DFT results

Calculations on CuAu6Al [P4/mmm] with MACE-MPA-0 (machine-learned potential) yield a V/N of 17.0 A^3/atom.
Calculations on rock-salt YSe [Fm-3m] (-1.6% uniaxial strain along [001]) with DFT (r2SCAN) yield a V/N of 23.6 A^3/atom. As measured, unstrained YSe (Fm-3m) has a volume of 23.19 Å³/atom (diffraction).
With r²SCAN+D3(BJ)-ATM, we obtain for C6H5NO3 [P2_1/m] (at 1 GPa) a V/N of 9.1 A^3/atom. In experiments on C6H5NO3 (P21/m) at ambient pressure, the volume is 9.91 Å³/atom (125 K, diffraction).
Calculations on hexagonal C40 TiSi2 (-2% equibiaxial strain in (10-10)) with DFT-LDA yield a V/N of 13.1 A^3/atom. In the lab, unstrained TiSi2 (Fddd) shows a volume of 14.14 Å³/atom (diffraction).
Calculations on B3 BeTe (uniaxial strain ∥ [110]: +1.2%) with GFN1-xTB (tight binding) yield a V/N of 21.6 A^3/atom.
With PBE0, we obtain for Sr2CoZnO2Se2 [P3m1] a V/N of 20.7 A^3/atom.
With rVV10, we obtain for C10H10Cl2CdN6O2 [P-1] (-1.2% biaxial strain in the (001) plane) a V/N of 10.5 A^3/atom.
With DFT (PBEsol), we obtain for Pd2In [Pnma] a V/N of 16.2 A^3/atom.
Calculations on Cu2CaGeTe4 [C2] with DFT (PBEsol) yield a V/N of 29.9 A^3/atom.
With WC, we obtain for Pd3Cu3Au2 [Cmmm] (+2% biaxial strain in the (001) plane) a V/N of 14.3 A^3/atom.
With DFT (PBEsol), we obtain for ordered Hf0.25Zr0.75P [P-3m1] a V/N of 18.0 A^3/atom.
Calculations on Ti2Co3NiAl10 [Amm2] with EAM (force field) (remark: doubtful: it relaxed to a cell whose proportions differ from the given one's by over 8%) yield a V/N of 15.4 A^3/atom.
With PET-OMAD-S (machine-learned potential), we obtain for NbVO5 [Cc] (uniaxial strain ∥ [010]: +3%) a V/N of 11.3 A^3/atom.
With WC, we obtain for SrNiP6 [C2/m] a V/N of 19.0 A^3/atom.
Calculations on Zr4FeIr3 [I4/mmm] with SevenNet-0 (machine-learned potential) yield a V/N of 17.8 A^3/atom.
Calculations on C14H8Se2 [P21/c] (+1% biaxial strain in the (100) plane) with HSE06+D3(BJ) yield a V/N of 11.6 A^3/atom. Measurements on unstrained C14H8Se2 (P21/c) find a volume of 12.07 Å³/atom (298 K, diffraction).
With PET-MAD-S 1.6 (machine-learned potential), we obtain for CoSe2 [C2/m] (at 9 GPa) a V/N of 15.8 A^3/atom. As measured, CoSe2 (Pa-3) at ambient pressure has a volume of 16.76 Å³/atom (diffraction).
Calculations on KOsOBr4 [C2/m] with rev-vdW-DF2 yield a V/N of 25.2 A^3/atom.
Calculations on Co3Ni [R-3m] (+3% equibiaxial strain in (0001)) with DFT (PBEsol) yield a V/N of 10.8 A^3/atom.
Calculations on MgCdS2 [P-4m2] with hybrid DFT (HSE06) yield a V/N of 24.0 A^3/atom.
Calculations on SrCd5 [F-43m] with DFT (PBEsol) yield a V/N of 24.3 A^3/atom.
With DFT (PBEsol), we obtain for PdCo2Sn2 [Pmma] a V/N of 15.4 A^3/atom.
With DFT (r2SCAN), we obtain for Ti6PdPt [Pm-3] a V/N of 16.0 A^3/atom.
With SevenNet-0 (machine-learned potential), we obtain for Li4Sn2S5O [Cm] a V/N of 20.1 A^3/atom.
With r²SCAN-L, we obtain for InAl3P4 [I4/mmm] a V/N of 17.3 A^3/atom.
Calculations on Sn5C3Ge2 [P3m1] with PET-OMAD-S (machine-learned potential) yield a V/N of 20.2 A^3/atom.
With DFT (PBEsol), we obtain for HfFe4Zr [F-43m] a V/N of 13.7 A^3/atom.
Calculations on ordered RbTe0.5Se0.5S2 [P1] (uniaxial strain ∥ [001]: -1.2%) with DFT (r2SCAN) yield a V/N of 31.6 A^3/atom.
With DFT (PBEsol), we obtain for chalcopyrite MgGeAs2 a V/N of 24.7 A^3/atom.
With PBEsol0+SOC, we obtain for Rb2TiWN4 [I-4] a V/N of 18.0 A^3/atom.
Calculations on C6H12S2 [P-1] with r²SCAN+D3(BJ) yield a V/N of 9.9 A^3/atom.
Calculations on ordered Zn0.5Mg0.5Se [P1] with DFT (r2SCAN) yield a V/N of 24.5 A^3/atom.